Calculated properties

| Compound | Symmetry | Case | Method | Remark | Result | measured |
|---|---|---|---|---|---|---|
| HfC$_{2}$ | P6/mmm, No. 191 | same cell size and shape as HfB$_{2}$ | rev-vdW-DF2 | - | density of states within about 0.2 eV of the Fermi energy 0.307 states/eV per atom; ⟨v$_{F}$⟩ 8.247 10⁵ m/s | - |
| SiGe | P4$_{3}$22, No. 95 | uniaxial strain ε = +1.2% along [001] | HSE06 | - | calculated direct gap E$_{g}$,dir 1.024 eV | - |
| ZrNiSi | P-62m | - | HSE12s+SOC | - | density of states within about 0.2 eV of the Fermi energy 0.303 states/eV per atom | - |
| AgF | P6$_{3}$/mmc, No. 194 | +2.4% biaxial strain in (0001), no Poisson relaxation | PET-OMat-S (machine-learned potential) | - | strain energy 5.075 meV atom⁻¹; ⟨σ$_{∥}$⟩ (tension positive) 2.128 GPa | - |
| h-BN | P6$_{3}$/mmc, No. 194 | sheared by +1.2% between the [11-20] and [0001] axes | HSE06 | doubtful: the step to a band edge, which was taken from another method's bands, may not hold here | calculated electronic band gap 5.55 eV | unstrained BN (hexagonal, P63/mmc): band gap = 6.0 eV |
| BaZrO3 | R-3c | - | DD-r2SCANH | - | calculated electronic band gap 5.76 eV | BaZrO3 (perovskite, Pm-3m): band gap = 5.0 eV (powder, optical spectroscopy) |
| LaCuSn3 | I4mm | - | vdW-DF-cx | - | atomic volume 25.1 Å3/atom | - |
| InAgCa$_{2}$ | P4/mmm, No. 123 | - | rev-vdW-DF2 | - | lowest optical phonon frequency at Γ (imaginary shown as negative) 74.94 cm-1 | - |